First-principles data

| compound | symmetry | case | method | remark | result | lab value |
|---|---|---|---|---|---|---|
| PbGe₂C | P3m1, #156 | - | PET-MAD-S 1.6 (machine-learned potential) | doubtful: it includes the strain energy of another functional's geometry | E_f 0.51 eV per atom | - |
| lead iodide | P4₂/mnm, #136 | - | SevenNet-0 (machine-learned potential) | - | volume per atom 48.4 Å3/atom | PbI2 (R-3m): volume = 41.84 Å³/atom (diffraction) |
| CdZnCl4 | - | sheet, +0.5% biaxial strain in its plane | r²SCAN | - | calculated lowest direct bandgap 4.700 eV | - |
| lanthanum iron copper oxide La₄FeCuO₈ | Cmmm, #65 | -0.8% isotropic strain within the (010) plane | GGA-PBEsol | - | density of electronic states g(E) within roughly 0.4 eV on either side of the Fermi level 0.112 states/eV per atom; spin polarisation of the electronic states near the Fermi level -20.98 %; largest local magnetic moment (spin contribution) 2.659 μ_B; ΔE vs. the undeformed cell 1.960 meV per atom; direction-averaged in-plane stress σip (positive for tension) -2.605 GPa | - |
| GeBiSbSe₄ | I-4m2, #119 | - | PET-OMAD-S (machine-learned potential) | - | volume per atom 25.9 Å3/atom | - |
| vanadium iron cobalt germanide VFeCoGe | F-43m, #216 | [111] axis strained uniaxially by -0.75% | GGA-PBE | - | calculated band gap 0.00 eV | - |
| iron cobalt boride Fe₅CoB₆ | Amm2, #38 | +1.2% isotropic strain within the (100) plane | GGA-PBE | - | density of electronic states g(E) within roughly 0.4 eV on either side of the Fermi level 0.740 states/eV per atom; spin polarisation of the electronic states near the Fermi level -41.41 %; largest local magnetic moment (spin contribution) 1.549 μ_B; direction-averaged in-plane stress σip (positive for tension) 3.879 GPa | - |
| tin lead silicide Sn₂Pb₃Si₃ | Pm, #6 | - | PET-OMat-S (machine-learned potential) | doubtful: it relaxed to a cell whose proportions differ from the given one's by over 8% | volume per atom 31.7 Å3/atom | - |
| BAlN₂ | P3m1, #156 | - | GGA-PBE | without LO-TO splitting | maximum zone-center phonon frequency (no LO-TO splitting) 1168 cm⁻¹ | - |
| ordered InP₀.₅As₀.₅ | P3m1, #156 | - | GFN1-xTB (tight binding) | without LO-TO splitting | maximum zone-center phonon frequency (no LO-TO splitting) 328 cm⁻¹ | - |
| ditantalum silicide | Fm-3m, #225 | - | rev-vdW-DF2 | - | compression modulus 171 GPa | - |
| ordered GeZr₀.₅Ti₀.₅O₃ | P4mm, #99 | - | SevenNet-0 (machine-learned potential) | without LO-TO splitting | maximum zone-center phonon frequency (no LO-TO splitting) 881 cm⁻¹ | - |